At the revTPSS level, A15 Nb3Ir shows a volume per atom of 16.8 Å³/atom. In experiments on it, the volume is 16.92 Å³/atom (diffraction).